First-principles data

InScY6N8 (space group C2/m), Ba replacing Y (site 2 of 3), 1-in-12 replacement by LDA (remark: doubtful: a missing or small moment may come from starting with too little spin, or none) -> net spin magnetisation per cell 0.000 μB, highest spin moment of any atom 0.000 μB
Sn9Si7 (space group Cmm2) by PBEsol -> N(E) within ~0.4 eV of EF 0.085 states/eV per atom
ordered SnS0.5Se0.5 (space group Pmn21), (100) slab, thickness t = 4.1 Å by HSE06@PBE -> electron affinity 3.8 eV
Hg2PBr (space group R3m), (11-20) surface, 4.3 Å film by PBEsol -> electron affinity 3.9 eV
TlCsClI (space group P4mm), (110) slab, thickness t = 10.3 Å by PBEsol -> E_surf 0.1 J m-2
Li2ClBr (space group P4/mmm) by PBE -> formation energy from the elements -1.7 eV atom⁻¹
PdNi3Pt4Fe4 (space group P1) by PBE -> N(E) within ~0.4 eV of EF 0.940 states/eV per atom, spin polarisation near the Fermi level -51.05 %, highest spin moment of any atom 3.006 μB, alloy formation enthalpy from the Cm parent compounds FePtNi and FePtPd 5.351 meV/atom
K2PbPCl (space group Cmmm) by WC -> calculated energy gap 0.0 eV
ordered PbSe0.6Te0.4 (space group C2/m) by PW91 (remark: doubtful: it includes the strain energy of another functional's geometry) -> formation energy from the elements -0.5 eV atom⁻¹
TiSiC2 (space group P63mc), (11-20) slab, thickness t = 7.9 Å by PBE -> ionization potential (IP) 4.2 eV
Mg (space group R-3m), (0001) slab, thickness t = 13.1 Å by PBE -> E_surf 0.5 J m-2 [experiment: Mg (P63/mmc): mean surface energy = 0.79 J/m²]
ordered AlAs0.5P0.5 (space group P-4m2) by HSE06 -> calculated largest gap near EF 1.897 eV, calculated ε(lowest unoccupied) − ε(highest occupied) 1.897 eV
monoclinic Ga2O3, (100) slab, thickness t = 6.0 Å by PBE0@PBE -> calculated minimum direct band gap 4.738 eV [experiment: bulk Ga2O3 (β, monoclinic, C2/m): smallest direct gap = 4.76 eV]
AlGa2N3 (space group P63mc), neutral F interstitial defect, supercell size: 36 atoms, reference: pure elements by LDA (remark: doubtful: it includes the strain energy of another functional's geometry) -> formation energy E_f -0.1 eV
Al3Ga3N4P2 (space group Cm) by PBEsol -> formation energy from the elements -0.7 eV atom⁻¹
GaInSeTe (space group P3m1), isolated sheet, 4-layer-thick film by PBE+D3(BJ) -> average nearest-neighbor distance 2.643 angstrom, vertical height h between the lowest and highest atoms 29.91 angstrom, mean interlayer distance 8.192 angstrom
MnS (space group Fm-3m), (001) slab, thickness t = 12.4 Å by SevenNet-0 (machine-learned potential) (remark: not the ground state) -> E_surf 0.4 J m-2
monoclinic NbAlO4, (100) slab, thickness t = 11.6 Å by PBE -> electron affinity 4.3 eV
TaLiO3 (space group C2/m) by PBEsol -> mass per unit volume 6.562 g cm⁻³, average nearest-neighbor distance 1.987 angstrom, unit-cell parameter a 5.056 angstrom, unit-cell parameter b 9.580 angstrom, unit-cell parameter c 5.052 angstrom, interaxial angle β in the conventional cell 102.7 degrees [experiment: TaLiO3 (trigonal, R3c): density = 7.45 g/cm³ (single crystal, 298 K)]
β-BiI (space group C2/m), Te replacing I (site 2 of 2), 1-in-12 replacement by rVV10 (remark: doubtful) -> net spin magnetisation per cell 0.500 μB, highest spin moment of any atom 0.153 μB
Al4GaAs4Sb (space group R3m) by PET-MAD-S 1.6 (machine-learned potential) -> formation energy from the elements -0.5 eV atom⁻¹
Al4Ga4P5As3 (space group Cm), Sn replacing P (site 2 of 5), 1-in-10 replacement by r2SCAN -> unit-cell parameter a 26.03 angstrom, unit-cell parameter b 3.938 angstrom, unit-cell parameter c 6.830 angstrom, average nearest-neighbor distance at the 4-coordinate dopant site 2.580 angstrom, lattice volume change on a per-atom basis 2.356 %
hexagonal close-packed Na by LDA -> volume per atom 33 Å³/atom [experiment: volume = 37.81 Å³/atom (5 K, diffraction)]
Al6Ga2Te3Se5 (space group Pm) by PBE0@PBE -> calculated energy gap 2.3 eV